r²SCAN+D3(BJ) run on Cs2CaH2Cl2 (P4/mmm, no. 123), lattice parameters set to Rb2CaH2Cl2 values finished: average electron effective mass = 1.15 m0
DFT (PBE) run on Cd2HgS2Te (P3m1, no. 156) finished: theoretical electronic band gap = 0.00 eV
DFT (PBEsol) run on CaCu5-type LaCo5 (P6/mmm), -0.5% uniaxial strain along [1-100] finished: DOS near E_F (about ±0.2 eV) = 1.566 states/eV per atom, spin polarisation of the electronic states near the Fermi level = -79.30 %, largest atomic spin magnetic moment = 1.484 Bohr magnetons, energy difference ΔE with respect to the unstrained lattice = 0.093 meV atom⁻¹, uniaxial stress σ (positive in tension) = -0.475 GPa; vs expt.: unstrained LaCo5 (P6/mmm): ordered moment 1.6 μB (for Co, 293 K, time-of-flight neutron powder diffraction)
PET-MAD-S 1.6 (machine-learned potential) run on wurtzite CdS (P6_3mc, no. 186), pressure: 3 GPa finished: volume = 24.2 Å³/atom; vs expt.: CdS (P63mc) at ambient pressure: volume 25.12 Å³/atom (diffraction)
DFT (PBEsol) run on In4PAsSb2 (R3m) finished: volume = 30.6 Å³/atom
TPSS run on CrMoN2 (P3m1, no. 156), uniaxial [1-100] strain of -1% finished: volume = 9.1 Å³/atom
SevenNet-l3i5 (machine-learned potential) run on TiPb2O6 (C222) finished: lowest zone-center optical phonon frequency (negative if imaginary) = -42.14 cm⁻¹
PBE+D3 run on NaH4GaO4 (P2/m, no. 10) finished: average electron effective mass = 0.43 m0
SCAN run on SnSi3Ge4 (Cm, no. 8), ordered, space group Cm, 46% unlike pairs (remark: doubtful: it includes the strain energy of another functional's geometry) finished: formation energy = 0.09 eV/atom
DFT (PBEsol) run on CoAu3AgCd3 (P4mm, no. 99), uniaxial [001] strain of -1.6% finished: DOS near E_F (about ±0.2 eV) = 0.561 states/eV per atom, spin polarisation of the electronic states near the Fermi level = -49.27 %, largest atomic spin magnetic moment = 1.528 Bohr magnetons
DFT (PBEsol) run on GeSiO4 (Cmmm, no. 65), under biaxial strain of +3% in the (001) plane finished: theoretical direct band gap = 2.704 eV
DFT (PBEsol) run on Laves phase RbBi2 finished: volume = 36.1 Å³/atom
PET-OMat-S (machine-learned potential) run on IrCuAl3 (P3m1, no. 156) (remark: without LO-TO splitting) finished: maximum zone-center phonon frequency (no LO-TO splitting) = 366 cm⁻¹
SevenNet-0 (machine-learned potential) run on Li2NbBiO6 (R3), -1% biaxial strain in the (0001) plane finished: energy difference ΔE with respect to the unstrained lattice = 1.604 meV atom⁻¹, mean in-plane stress (negative in compression) = -2.080 GPa
Tersoff (force field) run on SiGe (P3m1), -0.5% uniaxial strain along [1-100] (remark: without LO-TO splitting) finished: maximum zone-center phonon frequency (no LO-TO splitting) = 503 cm⁻¹; vs expt.: Si0.5Ge0.5 (diamond-type random alloy, Fd-3m): highest zone-centre phonon 490 cm⁻¹ (film, 300 K, Raman scattering)
r²SCAN+D3(BJ) run on W2SeTe3 (Pm, no. 6), uniaxial [010] strain of +3% finished: a = 6.156 Å, cell length b = 3.540 Å, length of lattice vector c = 13.86 Å, calculated density = 9.134 g/cm3, mean nearest-neighbor separation = 2.684 Å, shortest center-to-vertex distance in the Se coordination polyhedron = 2.518 Å
PET-MAD-S 1.6 (machine-learned potential) run on Pt3Cu (Pmmm, no. 47) finished: volume = 14.5 Å³/atom
DFT (PBEsol) run on In4AlSb5 (Imm2, no. 44) finished: formation energy = -0.08 eV/atom
DFT-LDA run on RuCoNiSi6 (Imm2, no. 44) finished: DOS near E_F (about ±0.2 eV) = 0.338 states/eV per atom
PBE+D3(BJ) run on WVS4 (P-3m1, no. 164), (0001) in-plane biaxial strain of +2%, no out-of-plane cell relaxation finished: DOS near E_F (about ±0.4 eV) = 0.267 states/eV per atom, spin polarisation of the electronic states near the Fermi level = -23.82 %, largest atomic spin magnetic moment = 0.758 Bohr magnetons, energy difference ΔE with respect to the unstrained lattice = 10.59 meV atom⁻¹, mean in-plane stress (negative in compression) = 5.045 GPa
DFT (PBE) run on Al4B3P7 (Cm, no. 8) finished: average Al-site bond length (4 nearest neighbors) = 2.347 Å
DFT-LDA run on NiTi (R-3m, no. 166) finished: DOS near E_F (about ±0.2 eV) = 1.183 states/eV per atom, mean magnitude of the group velocity on the Fermi surface = 2.921 10⁵ m/s, energy relative to the CsCl-type phase = 254.6 meV atom⁻¹
revPBE run on Ag3Cu3Sn2 (Pmm2), +4.5% shear strain between [010] and [001] finished: theoretical electronic band gap = 0.00 eV
DFT (PBEsol) run on FePdAgIn (F-43m, no. 216), pressure: 2 GPa finished: a = 6.305 Å, calculated density = 10.20 g/cm3, mean nearest-neighbor separation = 2.730 Å, shortest center-to-vertex distance in the Ag coordination polyhedron = 2.730 Å, distance from Ag to its farthest first-shell neighbor = 2.730 Å, volume change = -1.382 %